Computed values

* fluorite-type MgF₂: revTPSS computed band gap 6.49 eV; vs experimental value: MgF2 (P42/mnm): band gap = 12.2 eV
* hexagonal graphite (C): LDA (remark: without LO-TO splitting) ω_max(Γ) 1561 cm^-1; vs experimental value: highest zone-centre phonon = 1588 cm⁻¹ (hexagonal graphite, 298 K, E1u mode, infrared-active, infrared reflectance)
* Pb₂HfSnO₆ (I4mm): GGA-PBEsol hole conductivity effective mass (directional harmonic mean) 0.647 m_e
* WMoSe₂S₂ (P3m1): HSE06+D3(BJ) computed band gap 1.21 eV; vs experimental value: WMoSe2S2 (alloy, P63/mmc): optical gap = 1.74 eV (nanostructure, UV-Vis absorbance)
* Mg4Hf2SiGeN8 (P1): SevenNet-l3i5 (machine-learned potential) shear modulus (VRH average) 60.18 GPa, Hill-averaged Young's modulus 158.0 GPa, VRH Poisson's ratio 0.313, longitudinal acoustic velocity (polycrystalline average) 6.437 km/s, transverse acoustic velocity vT in polycrystalline form 3.359 km/s, Debye temperature ΘD from the average sound velocity 476.1 K
* Sr₃FeIr₂O₉ (Cmcm): r²SCAN largest single-site spin moment (m_max) 4.000 Bohr magnetons
* rutile (TiO₂), uniaxially strained by -1% along [001]: HSE06 computed lowest direct bandgap 3.344 eV; vs experimental value: unstrained TiO2 (rutile, P42/mnm): smallest direct gap = 3.2 eV
* Sb₂Se₂Te, nanosheet, under an in-plane biaxial strain of -1.5%: LDA strain-induced change in total energy 4.002 meV atom⁻¹, mean in-plane stress (σxx + σyy)/2 (negative in compression) -1.540 N/m
* Cs₂RbGe₃I₉ (P3̄m1): HSE06@PBE computed band gap 1.01 eV
* Hf3Ni2Si3 (Cmcm), +3.6% biaxial strain in the (100) plane, other dimensions held: GGA-PBE computed band gap 0.00 eV
* LaGdO₂S (P3m1), uniaxially strained by -3% along [112̄0]: MACE-MPA-0 (machine-learned potential) strain-induced change in total energy 6.765 meV atom⁻¹, uniaxial normal stress (compression negative) -3.889 GPa
* GaAlB₂N₄ (Cm), under biaxial strain of +2.4% in the (001) plane, other dimensions fixed: GGA-PBEsol electron effective mass m* 0.62 m_e
* MgCd₃S₄ (Pm), lattice fixed to that of MgZn₃S₄: HSE06@PBE computed lowest direct bandgap 2.760 eV
* cubic perovskite SrTiO₃, uniaxially strained by -1.2% along [111]: PBE+U strain-induced change in total energy 1.564 meV atom⁻¹, uniaxial normal stress (compression negative) -3.288 GPa
* VCo₂NiSi₂ (Pmc2₁), under biaxial strain of +1.6% in the (001) plane: GGA-PBE V/N 12.0 A^3/atom
* Zn2GaAl3O8 (Cm), +1.5% biaxial strain in the (001) plane, other dimensions held: GGA-PBE strain-induced change in total energy 5.193 meV atom⁻¹, avg. in-plane stress (+ = tension) 5.554 GPa
* TlInNP (R3m), pressure: 3 GPa: GGA-PBEsol V/N 20.2 A^3/atom
* WS₃ (Imma): GGA-PBEsol lattice constant a 6.711 Å, b 8.151 Å, unit cell dimension c 5.501 Å, volumetric mass density 6.181 g/cm³, average nearest-neighbor distance ⟨dNN⟩ 2.296 Å, minimum first-shell coordination distance d_min of W 2.339 Å
* Mg7Nb (Fm-3m): MACE-MPA-0 (machine-learned potential) longitudinal acoustic velocity (polycrystalline average) 5.526 km/s, transverse acoustic velocity vT in polycrystalline form 2.931 km/s, Debye temperature ΘD from the average sound velocity 351.4 K
* Sn₃SiC₂ (P3m1), pressure: 4 GPa: rVV10 density of electronic states g(E) within roughly 0.2 eV on either side of the Fermi level 0.290 states/eV per atom
* SnPbSi₁₄ (P4̄2m): GGA-PBEsol B0 82 GPa
* CdVO₃ (Cmcm), relaxed from Cmcm: revTPSS largest single-site spin moment (m_max) 0.972 Bohr magnetons
* CaF2-type CoSi₂, under biaxial strain of +2% in the (001) plane: GGA-PBEsol volumetric mass density 5.011 g/cm³, average nearest-neighbor distance ⟨dNN⟩ 2.315 Å, minimum first-shell coordination distance d_min of Si 2.315 Å, longest Si–neighbour distance in the first coordination sphere 2.315 Å, εzz (z normal to the (001) plane) -2.205 %; vs experimental value: unstrained CoSi2 (cubic, Fm-3m): density = 4.95 g/cm³
* ScBa₂BiO₆ (P4/mmm), P4/mmm-ordered, unlike-pair fraction 67%: HSEsol computed band gap 2.03 eV